C8H18N2O4 (P-1): calculated and measured properties

### Volume
| source | value | notes |
|---|---|---|
| r2SCAN+rVV10 | 7.65 Å³/atom | calculated |
| measured | 8.17 Å³/atom | 150 K, diffraction |